{"compound": "Pd5PtSn8", "space_group": "P2/m", "method": "PBEsol", "volume per atom [A^3/atom]": 20.8}
{"compound": "FeCo4Pt6Rh", "space_group": "Pmm2, #25", "method": "HSE06", "remark": "doubtful", "volume per atom [A^3/atom]": 14.2}
{"compound": "MoCr2C", "space_group": "Cmcm, #63", "system": "-0.75% uniaxial strain along [100]", "method": "r2SCAN", "volume per atom [A^3/atom]": 10.5}
{"compound": "carbon dioxide phase I", "method": "HSE06+D3", "volume per atom [A^3/atom]": 15.3, "observed": "volume = 14.82 Å³/atom (150 K, diffraction)"}
{"compound": "InGaO3", "space_group": "Cmc21", "method": "SevenNet-l3i5+D3(BJ) (machine-learned potential)", "volume per atom [A^3/atom]": 12.8, "observed": "InGaO3 (P63/mmc): volume = 11.42 Å³/atom (diffraction)"}
{"compound": "Ta3Co4Ge2Si2", "space_group": "Immm, #71", "method": "HISS", "volume per atom [A^3/atom]": 12.8}
{"compound": "Pt3SSe5", "space_group": "P31m", "system": "+1.5% uniaxial strain along [11-20]", "method": "rev-vdW-DF2", "volume per atom [A^3/atom]": 20.3}
{"compound": "Co2Al3", "space_group": "P-3m1, #164", "method": "r2SCAN", "volume per atom [A^3/atom]": 13.3}